First-principles data

| crystal | space group | system | functional | remark | result | observed |
|---|---|---|---|---|---|---|
| WSnS2Se2 | P-6m2 | - | PBE+D3(BJ) | - | volume per atom 20.8 A^3/atom | - |
| rock-salt SiC | - | - | PBE | - | mean density of states in a window of roughly ±0.2 eV centred on E_F 0.153 states/eV per atom; Fermi velocity averaged over the Fermi surface 4.992 10⁵ m/s; relative energy E_rel (reference: P63mc structure) 743.5 meV per atom | - |
| Si | I-43m | uniaxial strain ∥ [001]: +2.4% | PBE | - | ρ 2.055 g/cm^3; average distance from each atom to its closest neighbor 2.366 angstrom; minimum distance from Si to its nearest neighbors 2.356 angstrom; largest Si–ligand distance in the first coordination shell 2.428 angstrom; mean transverse strain ε_trans -0.550 % | unstrained Si (Fd-3m): density 2329 kg/m³ (293 K) |
| AuGaO2 (gold gallium oxide) | R3m | - | LDA | doubtful | mean density of states in a window of roughly ±0.2 eV centred on E_F 0.314 states/eV per atom | - |
| Hf6ZrC7 | R-3m | - | rVV10 | - | computed VBM–CBM gap 0.00 eV | - |
| CoZn2Sb2O8 | C2/c | - | PBE+U | - | total magnetic moment per atom 0.23 μB/atom | - |
| Ti3B2Si | P6_3/mmc | +1.6% isotropic strain within the (0001) plane | CHGNet 0.3.0 (machine-learned potential) | - | elastic strain energy 2.190 meV per atom; mean biaxial stress (tension positive) 1.573 GPa | - |
| ordered Ga0.125In0.875N | Pmm2 | - | TPSS | - | volume per atom 15.4 A^3/atom | - |
| WIr3O8 (tungsten iridium oxide) | C2/m | +1.5% isotropic strain within the (100) plane | PBEsol | - | computed VBM–CBM gap 0.00 eV | - |
| LaBa2NbO6 | P4/mmm | - | LAK | doubtful: it includes the strain energy of another functional's geometry | E_form -3.08 eV atom⁻¹ | - |
| cubic perovskite PbTiO3 | - | Pmmm prior to relaxation | BLYP | - | volume per atom 12.9 A^3/atom | PbTiO3 (P4mm): volume 12.68 Å³/atom (298 K, diffraction) |
| WMo2VSeO7 | Cm | - | r2SCAN+rVV10 | - | computed VBM–CBM gap 0.00 eV | - |
| rock-salt InN | - | +1.6% isotropic strain within the (001) plane | GFN1-xTB (tight binding) | - | lowest zone-center optical phonon frequency (negative if imaginary) 223.2 cm-1 | - |
| In4PN3 | P-43m | - | PBE | - | volume per atom 18.4 A^3/atom | - |
| ordered PbS0.75Se0.25 | Cmmm | - | PBE | - | configurational energy (I4/mmm ordering taken as zero) -2.217 meV per atom | - |
| ordered Si0.5Ge0.5 | R-3m | - | HSE06 | - | computed VBM–CBM gap 0.99 eV | Si0.5Ge0.5 (alloy, amorphous): optical gap 1.45 eV (film, hydrogenated a-Si,Ge:H, about 50 at.% Ge, glow discharge, Tauc plot) |